DFT-PBE run on LaNiSnH2 (P63/mmc), +3% [0001] uniaxial strain finished: density of states within about 0.2 eV of the Fermi level = 0.402 states/eV per atom, energy relative to the unstrained cell = 3.537 meV/atom, uniaxial stress, positive in tension = 2.389 GPa
DFT-PBEsol run on PdNiSi2 (Pmc21), -2.4% [100] uniaxial strain finished: volume = 13 Å³ per atom
DFT-PBE run on Sc3In2N5 (I4/mmm) finished: hole mass (harmonic mean over directions) = 0.490 m_e, shear modulus (Hill average) = 118.4 GPa, Young's modulus (Hill average) = 291.6 GPa, elastic constant C11 = 362.7 GPa, elastic constant C12 = 66.94 GPa
SevenNet-0+D3(BJ) (machine-learned potential) run on Ba2BiNbO6 (Amm2) finished: volume = 17 Å³ per atom
PBE+U run on GdZnTl (P63/mmc), +0.8% biaxial strain in the (0001) plane finished: largest spin moment on one atom = 7.264 μB
RPBE run on TaNb3AsP3 (Pmm2), +0.75% [100] uniaxial strain finished: calculated band gap = 0.0 eV
DFT-PBEsol run on SrMg2As2 (P-3m1) finished: volume = 25 Å³ per atom
DFT-PBEsol run on Ta3V3GaGe (R3), -1.5% (10-10) biaxial strain finished: lattice constant c = 8.326 Å, density = 11.71 g/cm³, mean distance to the nearest neighbour = 2.513 Å, shortest distance from V to its first shell of neighbours = 2.432 Å, longest distance from V to its first shell of neighbours = 3.264 Å, strain normal to the (10-10) plane = 1.838 %
DFT-PBE run on Ta2O5 (tantalum pentoxide) (Pmmn), under 10 GPa finished: volume = 13 Å³ per atom [experiment: Ta2O5 (Pmmm) at ambient pressure: volume 12.73 Å³/atom (diffraction)]
rev-vdW-DF2 run on hexagonal GST finished: formation energy = -0.1 eV per atom [experiment: formation enthalpy -96.16 kJ/mol (layered tetradymite-like, 298 K, silver-saturated, extrapolated from 455-505 K, EMF of galvanic cells)]
DFT-PBEsol run on wurtzite magnesium selenide (P63mc), +3.6% [0001]/[11-20] shear strain finished: mean electron effective mass = 0.19 electron masses
CHGNet 0.3.0 (machine-learned potential) run on rutile titanium dioxide (P42/mnm) finished: volume = 11 Å³ per atom [experiment: volume 10.39 Å³/atom (diffraction)]
EAM (force field) run on FeCo4Ni (P3m1) finished: shear modulus (Hill average) = 59.05 GPa, Young's modulus (Hill average) = 158.7 GPa, elastic constant C11 = 248.6 GPa, elastic constant C12 = 155.3 GPa, elastic constant C13 = 99.26 GPa, elastic constant C33 = 317.5 GPa
SevenNet-l3i5+D3(BJ) (machine-learned potential) run on Li2GaAlGe2 (R3m), +1.8% [11-20]/[0001] shear strain finished: lowest optical phonon at the zone centre (negative if imaginary) = 73.54 cm⁻¹
DFT (r2SCAN) run on TiSiC2 (R3m) finished: elastic constant C13 = 99.05 GPa, elastic constant C33 = 386.6 GPa, elastic constant C44 = 35.54 GPa, Poisson's ratio (Hill average) = 0.322
rVV10 run on ScGe2GaSe5 (P3m1) (remark: doubtful) finished: density of states within about 0.2 eV of the Fermi level = 0.114 states/eV per atom
MACE-MPA-0 (machine-learned potential) run on In2GaAlN4 (P-42m) finished: formation energy = -0.4 eV per atom
DFT-PBE run on SbAs (Pm-3m) (remark: doubtful) finished: density of states within about 0.2 eV of the Fermi level = 0.674 states/eV per atom, mean Fermi velocity = 11.18 10⁵ m/s
DFT (LDA) run on ZrSi2 (zirconium disilicide) (I4/mmm) finished: density of states within about 0.2 eV of the Fermi level = 0.817 states/eV per atom, mean Fermi velocity = 4.498 10⁵ m/s
DFT (LDA) run on B4Al2N5P (P3m1) (remark: doubtful) finished: density of states within about 0.4 eV of the Fermi level = 0.065 states/eV per atom
PBE+D3(BJ) run on CuC5N3H4S (P21), +0.5% biaxial strain in the (001) plane (remark: doubtful) finished: hole mass (harmonic mean over directions) = 1.764 m_e
PET-OMat-S (machine-learned potential) run on CdCrS2 (R3m) finished: shear modulus (Hill average) = 8.50 GPa, Young's modulus (Hill average) = 24.30 GPa, elastic constant C11 = 76.00 GPa, elastic constant C12 = 52.20 GPa, elastic constant C13 = 45.38 GPa, elastic constant C33 = 81.99 GPa
DFT (LDA) run on InGa3Te2Se2 (P3m1) (remark: doubtful) finished: shear modulus (Hill average) = 17.24 GPa, Young's modulus (Hill average) = 43.35 GPa, elastic constant C11 = 79.89 GPa, elastic constant C12 = 24.22 GPa, elastic constant C13 = 14.06 GPa, elastic constant C33 = 32.46 GPa
DFT-PBEsol run on BeZnO2 (I-42d) finished: calculated band gap = 2.6 eV
DFT-PBE run on ZrTa2WC4 (Cmmm), +1% (010) biaxial strain finished: calculated band gap = 0.0 eV
rSCAN run on CdSiN2 (R3m) finished: volume = 12 Å³ per atom
SevenNet-0 (machine-learned potential) run on Ba2HfZrO6 (Fm-3m) finished: volume = 15 Å³ per atom
DFT-PBE run on WO3 (tungsten trioxide) (P-421m) finished: lattice constant a = 7.633 Å, lattice constant c = 3.927 Å, density = 6.731 g/cm³, mean distance to the nearest neighbour = 1.794 Å, shortest distance from W to its first shell of neighbours = 1.772 Å, longest distance from W to its first shell of neighbours = 2.165 Å [experiment: WO3 (P21/c): density 7.16 g/cm³ (crystalline, approximate)]
DFT-PBEsol run on Hf4CN3 (R-3m) finished: volume = 12 Å³ per atom
DFT (LDA) run on BeMnAsCl (Cm) (remark: doubtful: it includes the strain energy of another functional's geometry) finished: formation energy = -0.3 eV per atom
PET-OMat-S (machine-learned potential) run on RuWO5 (Amm2), +1.5% (100) biaxial strain finished: energy relative to the unstrained cell = 8.331 meV/atom, mean in-plane stress, positive in tension = 6.240 GPa
PBEsol+D3(BJ) run on CdZn5S5Se (P3m1) finished: mean electron effective mass = 0.14 electron masses